{"compound": "Cd5STe4", "space_group": "I-4", "method": "r²SCAN", "volumetric mass density [g/cm3]": 5.556, "⟨d_NN⟩ [angstrom]": 2.698, "a-axis lattice constant [angstrom]": 10.14, "c [angstrom]": 6.417, "average nearest-neighbor distance at the 4-coordinate Cd site [angstrom]": 2.782}
{"compound": "ZrTa3Nb4", "space_group": "P4/mmm", "method": "PBEsol", "volumetric mass density [g/cm3]": 11.57, "⟨d_NN⟩ [angstrom]": 2.848, "a-axis lattice constant [angstrom]": 4.670, "c [angstrom]": 6.616, "average nearest-neighbor distance at the 8-coordinate Zr site [angstrom]": 2.888}
{"compound": "MnMg3Se4", "space_group": "P-42m", "method": "r²SCAN", "volumetric mass density [g/cm3]": 3.535, "⟨d_NN⟩ [angstrom]": 2.558, "a-axis lattice constant [angstrom]": 5.930, "c [angstrom]": 5.927, "average nearest-neighbor distance at the 4-coordinate Mg site [angstrom]": 2.573}
{"compound": "Sc3Au2Zn", "space_group": "P4/mmm", "method": "PBEsol", "volumetric mass density [g/cm3]": 8.852, "⟨d_NN⟩ [angstrom]": 2.882, "a-axis lattice constant [angstrom]": 3.363, "c [angstrom]": 9.853, "average nearest-neighbor distance at the 8-coordinate Au site [angstrom]": 2.900}
{"compound": "Cd2GeO4 (cadmium orthogermanate)", "space_group": "C2/m", "method": "r²SCAN", "volumetric mass density [g/cm3]": 7.351, "⟨d_NN⟩ [angstrom]": 1.973, "a-axis lattice constant [angstrom]": 10.55, "length of lattice vector b [angstrom]": 3.068, "c [angstrom]": 5.689, "β (conventional cell) [degrees]": 117.6, "experiment": "Cd2GeO4 (olivine, Pnma): density = 6.4 g/cm³ (direct density measurement)"}
{"compound": "Ga2MnV", "space_group": "F-43m", "method": "r²SCAN", "remark": "doubtful: a missing or small moment may come from starting with too little spin, or none", "volumetric mass density [g/cm3]": 7.997, "⟨d_NN⟩ [angstrom]": 2.548, "a-axis lattice constant [angstrom]": 5.884, "average nearest-neighbor distance at the 8-coordinate Ga site [angstrom]": 2.548}
{"compound": "Ga5C3N", "space_group": "P63mc", "method": "r²SCAN", "volumetric mass density [g/cm3]": 6.041, "⟨d_NN⟩ [angstrom]": 1.970, "a-axis lattice constant [angstrom]": 3.334, "c [angstrom]": 22.77, "average first-shell bond length around the Ga site [angstrom]": 2.009}
{"compound": "Al2S3 (aluminum sulfide)", "space_group": "C2/m", "method": "r²SCAN+D3(BJ)", "volumetric mass density [g/cm3]": 2.237, "⟨d_NN⟩ [angstrom]": 2.216, "a-axis lattice constant [angstrom]": 13.34, "length of lattice vector b [angstrom]": 3.679, "c [angstrom]": 9.189, "β (conventional cell) [degrees]": 98.50, "experiment": "Al2S3 (β, P63mc): density = 2.47 g/cm³"}
{"compound": "Cd3HgSe3Te2Zn", "space_group": "Cm", "method": "r²SCAN", "volumetric mass density [g/cm3]": 6.076, "⟨d_NN⟩ [angstrom]": 2.622, "a-axis lattice constant [angstrom]": 22.93, "length of lattice vector b [angstrom]": 4.382, "c [angstrom]": 6.186, "β (conventional cell) [degrees]": 105.6}
{"compound": "CMo3N3Ti", "space_group": "Pm-3m", "method": "r²SCAN", "volumetric mass density [g/cm3]": 8.085, "⟨d_NN⟩ [angstrom]": 2.155, "a-axis lattice constant [angstrom]": 4.310, "average nearest-neighbor distance at the 6-coordinate Mo site [angstrom]": 2.155}
{"compound": "Ti2Ir3Ga", "space_group": "P4/mmm", "method": "r²SCAN", "volumetric mass density [g/cm3]": 14.01, "⟨d_NN⟩ [angstrom]": 2.666, "a-axis lattice constant [angstrom]": 3.176, "c [angstrom]": 8.724, "average nearest-neighbor distance at the 8-coordinate Ir site [angstrom]": 2.675}
{"compound": "C2NaO2", "space_group": "C2/m", "method": "PBEsol", "volumetric mass density [g/cm3]": 2.042, "⟨d_NN⟩ [angstrom]": 1.484, "a-axis lattice constant [angstrom]": 12.41, "length of lattice vector b [angstrom]": 6.233, "c [angstrom]": 3.433, "β (conventional cell) [degrees]": 104.5}
{"compound": "CN2TiV2", "space_group": "P-3m1", "method": "r²SCAN", "volumetric mass density [g/cm3]": 5.829, "⟨d_NN⟩ [angstrom]": 2.068, "a-axis lattice constant [angstrom]": 2.946, "c [angstrom]": 7.192, "average nearest-neighbor distance at the 6-coordinate V site [angstrom]": 2.078}
{"compound": "AsPRb2Se6", "space_group": "Imm2", "method": "HSE06", "volumetric mass density [g/cm3]": 3.647, "⟨d_NN⟩ [angstrom]": 2.515, "a-axis lattice constant [angstrom]": 7.488, "length of lattice vector b [angstrom]": 9.155, "c [angstrom]": 9.971, "average distance from P to its 4 nearest neighbors [angstrom]": 2.215}
{"compound": "AsBr2Cl4Cs2Na", "space_group": "I4/mmm", "method": "HSE06", "volumetric mass density [g/cm3]": 3.487, "⟨d_NN⟩ [angstrom]": 2.816, "a-axis lattice constant [angstrom]": 7.534, "c [angstrom]": 11.16, "average distance from Br to its 2 nearest neighbors [angstrom]": 2.791, "average distance from Cl to its 2 nearest neighbors [angstrom]": 2.664}
{"compound": "K3La3S3Se2Te", "space_group": "Cm", "method": "r²SCAN", "volumetric mass density [g/cm3]": 3.979, "⟨d_NN⟩ [angstrom]": 3.031, "a-axis lattice constant [angstrom]": 7.632, "length of lattice vector b [angstrom]": 13.22, "c [angstrom]": 7.993, "β (conventional cell) [degrees]": 108.6}
{"compound": "CaGaNSi", "space_group": "P4/nmm", "method": "r²SCAN", "volumetric mass density [g/cm3]": 3.743, "⟨d_NN⟩ [angstrom]": 2.031, "a-axis lattice constant [angstrom]": 3.959, "c [angstrom]": 8.596, "average nearest-neighbor distance at the 4-coordinate Ga site [angstrom]": 2.482}
{"compound": "Ge4C", "space_group": "R3m", "method": "r²SCAN", "volumetric mass density [g/cm3]": 5.459, "⟨d_NN⟩ [angstrom]": 2.183, "a-axis lattice constant [angstrom]": 3.721, "c [angstrom]": 46.06, "average nearest-neighbor distance at the 4-coordinate C site [angstrom]": 2.169}
{"compound": "Hf2In5Li4Zn", "space_group": "I4/mmm", "method": "r²SCAN", "volumetric mass density [g/cm3]": 7.592, "⟨d_NN⟩ [angstrom]": 2.850, "a-axis lattice constant [angstrom]": 4.573, "c [angstrom]": 21.43, "average distance from Zn to its 8 nearest neighbors [angstrom]": 2.765, "average distance from In to its 8 nearest neighbors [angstrom]": 2.934}
{"compound": "Bi2S3 (bismuth sulfide)", "space_group": "P21/c", "method": "r²SCAN+D3(BJ)", "volumetric mass density [g/cm3]": 6.716, "⟨d_NN⟩ [angstrom]": 2.622, "a-axis lattice constant [angstrom]": 3.943, "length of lattice vector b [angstrom]": 9.709, "c [angstrom]": 13.86, "β (conventional cell) [degrees]": 106.5, "experiment": "Bi2S3 (bismuthinite, Pnma): density = 6.808 g/cm³ (299 K, X-ray cell volume)"}
{"compound": "Ga5PSb4", "space_group": "R3m", "method": "r²SCAN", "volumetric mass density [g/cm3]": 5.314, "⟨d_NN⟩ [angstrom]": 2.562, "a-axis lattice constant [angstrom]": 4.248, "c [angstrom]": 51.98, "average nearest-neighbor distance at the 4-coordinate Ga site [angstrom]": 2.602}
{"compound": "α-cadmium sulfate", "method": "HSE06", "volumetric mass density [g/cm3]": 4.572, "⟨d_NN⟩ [angstrom]": 1.602, "a-axis lattice constant [angstrom]": 6.518, "length of lattice vector b [angstrom]": 4.807, "c [angstrom]": 4.833, "average nearest-neighbor distance at the 6-coordinate Cd site [angstrom]": 2.348, "experiment": "density = 4.691 g/cm³ (orthorhombic), a = 6.558, b = 4.698, c = 4.719 Å (diffraction, on the paper's own axes)"}
{"compound": "zincblende indium antimonide", "space_group": "F-43m", "system": "+2.4% strain applied along the [001] axis", "method": "r²SCAN", "volumetric mass density [g/cm3]": 5.530, "⟨d_NN⟩ [angstrom]": 2.847, "minimum first-shell distance around In [angstrom]": 2.847, "maximum distance from In to its first-shell neighbors [angstrom]": 2.847, "strain averaged over the two transverse directions [%]": -0.758, "experiment": "unstrained InSb (F-43m): density = 5.76 g/cm³ (single crystal)"}
{"compound": "GeO2 (germanium dioxide)", "space_group": "C2221", "method": "PBEsol", "volumetric mass density [g/cm3]": 3.540, "⟨d_NN⟩ [angstrom]": 1.741, "a-axis lattice constant [angstrom]": 5.034, "length of lattice vector b [angstrom]": 9.019, "c [angstrom]": 8.649, "average nearest-neighbor distance at the 4-coordinate Ge site [angstrom]": 1.748, "experiment": "GeO2 (phase not stated): density = 4.25 g/cm³"}